DFT results

crystal & space group & case & observed & functional & result \\
\hline
ScAgSn & No. 216 & - & - & DFT-r2SCAN & density ρ 6.611 g/cm³; mean nearest-neighbor separation 2.808 Å; unit-cell parameter a 6.486 Å; mean bond length between the Ag site and its 8 nearest neighbours 2.808 Å \\
Al$_2$BAs$_3$ & No. 156 & - & - & DFT-PBEsol & density ρ 4.042 g/cm³; mean nearest-neighbor separation 2.267 Å; unit-cell parameter a 3.801 Å; c lattice constant 9.509 Å; mean radius of the first coordination shell around the arsenic site 2.334 Å \\
GaP & - & +1.5% isotropic strain within the (001) plane & unstrained GaP (F-43m): density 4.13 g/cm³ (theoretical density) & DFT-PBEsol & density ρ 4.090 g/cm³; mean nearest-neighbor separation 2.368 Å; minimum first-shell coordination distance d$_{min}$ of P 2.368 Å; longest P–X distance (X = first-shell neighbor) 2.368 Å; relative change in the (001) interplanar spacing -1.352 % \\
wurtzite CdO & P63mc & - & CdO (cubic, Fm-3m): density 8150 kg/m³, or 8.15 g/cm³ (298 K) & DFT-PBEsol & density ρ 6.543 g/cm³; mean nearest-neighbor separation 2.192 Å; unit-cell parameter a 3.638 Å; c lattice constant 5.687 Å; mean bond length between the Cd site and its 4 nearest neighbours 2.198 Å \\
Mo$_3$Al & No. 221 & - & Mo3Al (Pm-3n): density 8.619 g/cm³ (X-ray) & DFT-PBEsol & density ρ 8.629 g/cm³; mean nearest-neighbor separation 2.777 Å; unit-cell parameter a 3.928 Å; mean bond length between the Al site and its 12 nearest neighbours 2.777 Å \\
CaGeO3 & R-3c & - & CaGeO3 (perovskite, Pnma): density 5.17 g/cm³ & DFT-PBEsol & density ρ 3.760 g/cm³; mean nearest-neighbor separation 1.834 Å; unit-cell parameter a 5.538 Å; c lattice constant 16.03 Å; mean bond length between the Ge site and its 3 nearest neighbours 1.707 Å \\
MoAg & No. 51 & - & - & DFT-PBEsol & density ρ 10.71 g/cm³; mean nearest-neighbor separation 2.662 Å; unit-cell parameter a 4.586 Å; cell parameter along the b axis 2.662 Å; c lattice constant 5.175 Å; mean bond length between the Ag site and its 12 nearest neighbours 2.833 Å \\
Cs$_2$GeCl$_6$ & No. 225 & - & density 3.45 g/cm³ ((NH4)2PtCl6 type, single crystal), a = 10.21 Å (I1_1) & DFT-r2SCAN & density ρ 3.322 g/cm³; mean nearest-neighbor separation 2.615 Å; unit-cell parameter a 10.33 Å; mean radius of the first coordination shell around the chlorine site 2.316 Å \\
LaZn & No. 221 & - & a = 3.76 Å (diffraction) & DFT-PBEsol & density ρ 6.761 g/cm³; mean nearest-neighbor separation 3.194 Å; unit-cell parameter a 3.688 Å; mean bond length between the La site and its 8 nearest neighbours 3.194 Å \\
HfTi2C3 & I4/mmm & - & - & DFT-PBEsol & density ρ 7.978 g/cm³; mean nearest-neighbor separation 2.138 Å; unit-cell parameter a 3.129 Å; c lattice constant 13.19 Å; mean bond length between the Ti site and its 6 nearest neighbours 2.198 Å \\
half-Heusler TiIrSb & - & - & - & DFT-PBEsol & density ρ 10.56 g/cm³; mean nearest-neighbor separation 2.644 Å; unit-cell parameter a 6.106 Å; mean bond length between the Ir site and its 8 nearest neighbours 2.644 Å \\
CsRb$_3$H$_4$ & No. 221 & - & - & DFT-PBEsol & density ρ 2.976 g/cm³; mean nearest-neighbor separation 3.016 Å; unit-cell parameter a 6.032 Å; average distance d$_{avg}$ from Cs to the 6 nearest atoms 3.016 Å; average distance d$_{avg}$ from Rb to the 6 nearest atoms 3.016 Å \\
Cu$_2$BrCl & No. 115 & - & - & DFT-PBEsol & density ρ 4.998 g/cm³; mean nearest-neighbor separation 2.325 Å; average distance d$_{avg}$ from Br to the 4 nearest atoms 2.423 Å; average distance d$_{avg}$ from Cl to the 4 nearest atoms 2.293 Å \\
NaLi$_5$S$_3$ & No. 44 & - & - & DFT-PBEsol & density ρ 1.719 g/cm³; mean nearest-neighbor separation 2.437 Å; unit-cell parameter a 4.103 Å; cell parameter along the b axis 12.41 Å; c lattice constant 5.839 Å; average distance d$_{avg}$ from Li to the 4 nearest atoms 2.506 Å \\
HgBe2S3 & P3m1 & - & - & DFT-PBEsol & density ρ 5.001 g/cm³; mean nearest-neighbor separation 2.146 Å; unit-cell parameter a 3.611 Å; c lattice constant 9.257 Å; mean bond length between the Be site and its 4 nearest neighbours 2.154 Å \\
AlScIn$_2$N$_4$ & No. 166 & - & - & DFT-PBEsol & density ρ 6.637 g/cm³; mean nearest-neighbor separation 2.203 Å; unit-cell parameter a 3.167 Å; c lattice constant 30.91 Å; mean bond length between the Al site and its 6 nearest neighbours 2.132 Å \\
B2 CoAl & Pm-3m & - & density 6.04 g/cm³ (cubic, theoretical density), a = 2.857 Å (CsCl type) & DFT-PBEsol & density ρ 6.345 g/cm³; mean nearest-neighbor separation 2.444 Å; unit-cell parameter a 2.823 Å; mean bond length between the Co site and its 12 nearest neighbours 2.570 Å \\
MoB & No. 187 & - & MoB (α, I41/amd): density 8.65 g/cm³ & DFT-PBEsol & density ρ 7.941 g/cm³; mean nearest-neighbor separation 2.260 Å; unit-cell parameter a 2.939 Å; c lattice constant 2.984 Å; mean bond length between the B site and its 6 nearest neighbours 2.260 Å \\
MgHgSe$_2$ & No. 160 & - & - & DFT-PBEsol & density ρ 5.771 g/cm³; mean nearest-neighbor separation 2.598 Å; unit-cell parameter a 4.293 Å; c lattice constant 20.71 Å; mean bond length between the Hg site and its 4 nearest neighbours 2.651 Å \\
ZnTe & - & - & density 5.51 g/cm³ (cubic, 298 K), a = 6.104 Å (300 K) & DFT-PBEsol & density ρ 5.736 g/cm³; mean nearest-neighbor separation 2.628 Å; unit-cell parameter a 6.068 Å; mean bond length between the Te site and its 4 nearest neighbours 2.628 Å \\
K$_2$CuP & No. 63 & - & - & DFT-PBEsol & density ρ 2.818 g/cm³; mean nearest-neighbor separation 2.762 Å; unit-cell parameter a 9.783 Å; cell parameter along the b axis 7.341 Å; c lattice constant 5.668 Å; mean bond length between the Cu site and its 2 nearest neighbours 2.223 Å \\
Ba$_2$TeS & No. 123 & - & - & DFT-PBEsol & density ρ 4.852 g/cm³; mean nearest-neighbor separation 3.336 Å; average distance d$_{avg}$ from S to the 6 nearest atoms 3.337 Å; average distance d$_{avg}$ from Te to the 6 nearest atoms 3.337 Å \\
NbRuCo$_2$ & No. 123 & - & - & DFT-PBEsol & density ρ 10.35 g/cm³; mean nearest-neighbor separation 2.603 Å; unit-cell parameter a 3.691 Å; c lattice constant 3.671 Å; mean bond length between the Nb site and its 12 nearest neighbours 2.605 Å \\
Ir$_2$B & No. 225 & - & - & DFT-PBEsol & density ρ 17.81 g/cm³; mean nearest-neighbor separation 2.287 Å; unit-cell parameter a 5.283 Å; mean bond length between the B site and its 8 nearest neighbours 2.287 Å \\
fcc Li & - & - & density 0.5445 g/cm³ (ccp, 78 K), a = 4.379 Å (fcc, 79 K) & DFT-PBEsol & density ρ 0.572 g/cm³; mean nearest-neighbor separation 3.055 Å; unit-cell parameter a 4.320 Å; mean bond length between the Li site and its 12 nearest neighbours 3.055 Å \\
Mg$_2$AgAu & No. 123 & - & - & DFT-PBEsol & density ρ 8.430 g/cm³; mean nearest-neighbor separation 2.828 Å; average distance d$_{avg}$ from Ag to the 8 nearest atoms 2.828 Å; average distance d$_{avg}$ from Au to the 8 nearest atoms 2.828 Å \\
LiMg & P4/mmm & 1 + 1 superlattice & - & DFT-PBEsol & density ρ 1.305 g/cm³; mean nearest-neighbor separation 2.956 Å; unit-cell parameter a 3.422 Å; c lattice constant 3.395 Å; average distance d$_{avg}$ from Mg to the 12 nearest atoms 3.107 Å; average distance d$_{avg}$ from Li to the 12 nearest atoms 3.107 Å \\
ZnCu$_2$Ge & No. 225 & - & - & DFT-r2SCAN & density ρ 8.226 g/cm³; mean nearest-neighbor separation 2.590 Å; unit-cell parameter a 5.982 Å; mean bond length between the Zn site and its 8 nearest neighbours 2.590 Å \\
CsCl-type LiAg & - & -1% isotropic strain within the (110) plane & unstrained LiAg (CsCl type, Pm-3m): density 5.99 g/cm³ & DFT-PBEsol & density ρ 6.437 g/cm³; mean nearest-neighbor separation 2.662 Å; minimum first-shell coordination distance d$_{min}$ of Li 2.662 Å; longest Li–X distance (X = first-shell neighbor) 2.697 Å; relative change in the (110) interplanar spacing 0.910 % \\
CuAg$_2$Sn & No. 225 & - & - & DFT-PBEsol & density ρ 9.726 g/cm³; mean nearest-neighbor separation 2.805 Å; unit-cell parameter a 6.478 Å; mean bond length between the Cu site and its 8 nearest neighbours 2.805 Å \\
zinc-blende ZnO & - & under uniaxial strain of +2.4% in the [110] direction & unstrained ZnO (hexagonal, P63mc): density 5.66 g/cm³ & DFT-PBEsol & density ρ 5.708 g/cm³; mean nearest-neighbor separation 1.974 Å; minimum first-shell coordination distance d$_{min}$ of Zn 1.974 Å; longest Zn–X distance (X = first-shell neighbor) 1.975 Å; average transverse strain -0.932 % \\
PbSn2 & Fm-3m & - & - & DFT-PBEsol & density ρ 7.515 g/cm³; mean nearest-neighbor separation 3.172 Å; unit-cell parameter a 7.325 Å; mean bond length between the Pb site and its 8 nearest neighbours 3.172 Å \\